Task: estimate the r²SCAN+D3(BJ) result for a Ge_Ga center (site 4 of 7) in ordered Ga0.875Al0.125Se0.875S0.125 (space group P3m1) (1 out of 21).
Answer: a 3.739 angstrom, cell length c 32.07 angstrom, average distance from the dopant site to its 4 nearest neighbors 2.532 angstrom and relative change in volume per atom 0.327 %

Task: estimate the DFT (r2SCAN) result for a Bi_Sb center (site 3 of 3) in Al4In2As3Sb3 (space group P3m1) (1 out of 12).
Answer: a 4.290 angstrom, cell length c 21.09 angstrom, average distance from the dopant site to its 4 nearest neighbors 2.767 angstrom and relative change in volume per atom 0.357 %

Q: What does DFT-PBEsol give for an O_F center (2-fold site) in Zn2SiF8 (space group C2/m) (1 out of 24)?
A: The a is 8.722 angstrom, the b lattice parameter is 6.520 angstrom, the cell length c is 4.250 angstrom, the average distance from the dopant atom to the nearest neighboring atom is 1.746 angstrom and the relative change in volume per atom is 0.549 %.

Q: What does DFT (r2SCAN) give for Sn substituting for In in NiCu2In (space group P4/mmm) (1 in 8)?
A: The a is 3.702 angstrom, the cell length c is 3.899 angstrom, the average distance from the dopant site to its 12 nearest neighbors is 2.659 angstrom and the relative change in volume per atom is 0.096 %.

Task: estimate the DFT (r2SCAN) result for Ga2NiPd3La2 (space group P3m1).
Answer: a 4.365 angstrom and cell length c 9.741 angstrom

Q: What does DFT (r2SCAN) give for a Bi_Sn center in Sn2AlLa9 (space group P4/mmm) (1 out of 4)?
A: The a is 5.029 angstrom, the cell length c is 15.13 angstrom, the average distance from the dopant site to its 12 nearest neighbors is 3.598 angstrom and the relative change in volume per atom is 0.279 %.

Task: estimate the DFT (r2SCAN) result for an In_Ir center in Al3Ir (space group P63/mmc) (dopant: In, 25%).
Answer: a 4.243 angstrom, cell length c 8.733 angstrom, average distance from the dopant site to its 11 nearest neighbors 3.261 angstrom and relative change in volume per atom 11.31 %

Task: estimate the hybrid DFT (HSE06) result for a W_Cr center in Cr2K2O7 (space group C2/c) (1 out of 8).
Answer: a 13.35 angstrom, b lattice parameter 7.548 angstrom, cell length c 7.529 angstrom, average distance from the dopant site to its 4 nearest neighbors 1.777 angstrom and relative change in volume per atom 1.549 %

Task: estimate the DFT (r2SCAN) result for Ru6TiSc5 (space group Cmmm).
Answer: a 4.481 angstrom, b lattice parameter 13.42 angstrom and cell length c 6.356 angstrom

Q: What does DFT (r2SCAN) give for a S_O center in YFrO2 (space group P63/mmc) (1 out of 16)?
A: The a is 3.588 angstrom, the cell length c is 14.64 angstrom, the average distance from the dopant site to its 3 nearest neighbors is 2.791 angstrom and the relative change in volume per atom is 5.994 %.

Task: estimate the DFT (r2SCAN) result for Nb2B3 (space group Cmcm).
Answer: a 3.309 angstrom, b lattice parameter 19.49 angstrom, cell length c 3.128 angstrom, theoretical density 7.187 g/cm³, ⟨d_NN⟩ 2.050 angstrom and shortest nearest-neighbor distance 1.801 angstrom

Q: What does DFT (r2SCAN) give for TiMnIrSn (space group F-43m)?
A: The a is 6.195 angstrom, the theoretical density is 11.56 g/cm³, the ⟨d_NN⟩ is 2.682 angstrom and the shortest nearest-neighbor distance is 2.682 angstrom.

Task: estimate the DFT-PBEsol result for Cr substituting for V in ZnV2O4 (space group I41/amd) (1 in 8).
Answer: a 5.850 angstrom, cell length c 8.328 angstrom, average distance from the dopant site to its 6 nearest neighbors 1.983 angstrom and relative change in volume per atom -0.238 %

Task: estimate the DFT (r2SCAN) result for a P_C center (site 2 of 2) in AlTa4C3 MAX phase (dopant: P, 4.17%).
Answer: a 3.140 angstrom, cell length c 24.24 angstrom, average distance from the dopant site to its 6 nearest neighbors 2.372 angstrom and relative change in volume per atom 1.226 %

Task: estimate the DFT (r2SCAN) result for a Sb_Te center (next to 3 Ga) in a sheet of Ga4In2Te3S3 (1 out of 9).
Answer: a 3.866 angstrom, b lattice parameter 22.86 angstrom, thickness between the outermost atoms 5.606 angstrom, average distance from the dopant site to its 3 nearest neighbors 2.693 angstrom and change in the in-plane area per atom -1.521 %

Q: What does DFT (r2SCAN) give for FeZr6Sb2 (space group P-62m)?
A: The a is 7.816 angstrom and the cell length c is 3.614 angstrom.
When it is measured, a = 7.752, c = 3.663 Å (polycrystal, powder XRD).